alpha-Ta2C in P-3m1 | r2SCAN0 | lattice constant a 3.102 Å | lattice constant c 4.914 Å; vs expt.: a = 3.103, c = 4.938 Å (β, hexagonal)
TiOBr in Pmmn, #59 | revPBE | spin moment of Ti 0.06 μB
inverse spinel NiFe2O4 in Imma, #74 | r²SCAN | isotropic shear modulus 72.9 GPa | isotropic Young's modulus 195 GPa | isotropic Poisson's ratio 0.337; vs expt.: NiFe2O4 (Fd-3m): Young's modulus = 180 GPa, Poisson's ratio = 0.327 (polycrystal, 298 K); NiFe2O4 (trevorite, Fd-3m): shear modulus = 71.3 GPa (ultrasonic)
NbCo3 in P63mc, #186 | HSE06+D3 | spin moment of Nb 0.50 μB | spin moment of Co 2.11 μB
CdI2-type FeI2, on the r2SCAN+U+rVV10 structure | r2SCANh | theoretical band gap 1.98 eV
C15 HoPt2 | LAK | lattice constant a 7.704 Å; vs expt.: a = 7.586 Å (diffraction)
SrAuSi3 in I4mm, #107 | PBE | longitudinal speed of sound 4.66 km/s | transverse speed of sound 2.53 km/s | Debye temperature 310 K; vs expt.: Debye temperature = 410 K (BaNiSn3 type, polycrystal, calorimetric, specific heat)
corundum-type Mg4Ta2O9 in P-3c1, on the r2SCAN structure | HSE06 | theoretical least direct gap 5.98 eV